Calculated properties

| compound | space group | system | theory | remark | theoretical energy gap [eV] | measured |
|---|---|---|---|---|---|---|
| InAg2Y | Fm-3m | - | LDA (VWN) | - | 0.00 | - |
| Ni2MgP2 | Fmmm | - | PBEsol | - | 0.00 | - |
| FeCoS2 | P-4m2 | - | rVV10 | - | 0.00 | - |
| Cd2MgSeSTe | Cm | (001) biaxial strain, ε∥ = +3%, ε⊥ = 0 | r2SCAN+SOC | - | 1.29 | - |
| ordered Cd0.25Hg0.75S | R3m | at a pressure of 0.5 GPa | SCAN+rVV10 | - | 0.00 | - |
| As2Se3 | R-3m | +3.6% biaxial strain in the (0001) plane | optPBE-vdW | doubtful: the gap is so narrow that the bands may be crossed or inverted | 0.05 | unstrained As2Se3 (amorphous): optical gap 1.76 eV (300 K, liquid quenched) |
| Ti10CdIn | C2/m | -3% uniaxial strain along [100] | HSE06 | - | 0.00 | - |
| GeN | Pnnm | - | LDA | - | 1.02 | - |
| In2CaSe4 | I422 | - | HSE06 | - | 2.38 | - |
| InTi4C2S | P-6m2 | - | LDA | - | 0.00 | - |
| ReLaSi2 | Cmcm | - | HSE12s | - | 0.00 | - |
| AgScO2 | P63/mmc | - | r2SCAN | - | 2.56 | AgScO2 (R-3m): optical gap 3.8 eV (powder, diffuse reflectance) |
| Nb2Mo2CN3 | Pmm2 | - | SCAN | - | 0.00 | - |
| LiNbO3-type magnesium titanate | - | - | HISS | - | 6.00 | MgTiO3 (R-3): band gap 3.7 eV (298 K) |
| BaTiAs2 | P63/mmc | +2.4% biaxial strain in the (0001) plane | HISS | - | 0.00 | - |
| CaAgKSeS | P-1 | - | DD-r2SCANH | - | 4.29 | - |